Computed values

formula, symmetry, system, experiment, functional, remark, electron affinity [eV]
monoclinic SnSSe, Cm, "free-standing 2D crystal, 2-layer stack", -, PBE+rVV10L, doubtful, 5.36
chalcopyrite BeSiN2, I-42d, "(110) surface, 5.8 Å film", -, DFT-PBE, -, 3.28
monoclinic Na4ZrCO6, C2, "(100) slab, film thickness 9.3 Å", -, DFT (LDA), -, 1.76
tetragonal potassium lanthanum titanium oxide (KLaTi2O6), I-42m, "(100) slab, film thickness 10.9 Å", -, vdW-DF-cx, -, 3.84
orthorhombic SnGeSe2, Cmc2_1, "(110) slab, film thickness 12.5 Å", -, SCAN, -, 3.66
corundum-type In2O3, R-3c, "(0001) surface, 4.8 Å film", In2O3 (Ia-3): electron affinity = 4.5 eV, DFT-PBEsol, -, 4.38
diamond-cubic Ge, Fd-3m, "(311) surface, 3.5 Å film, hydrogen-capped", -, DFT-PBE, -, 3.11
orthorhombic Sb2Te3, Pnma, "free-standing 2D crystal, 3-layer stack", -, HSE06@PBE, -, 4.07
orthorhombic Na3PN2O6, Imm2, "(010) slab, film thickness 5.2 Å", -, revPBE, -, 2.28
tetragonal lead bromide (PbBr2), P4_2/mnm, "(100) slab, film thickness 17.6 Å", -, DFT-PBE, -, 3.94
orthorhombic gallium aluminum nitride (GaAlN2), Pmn2_1, "(100) slab, film thickness 9.5 Å", -, PBEsol+D3, -, 3.59
sphalerite ZnSe, -, "(110) slab, film thickness 6.0 Å", "electron affinity = 4.12 eV ((110) face, photoemission ionisation energy minus band gap)", PBE0@PBE, -, 3.12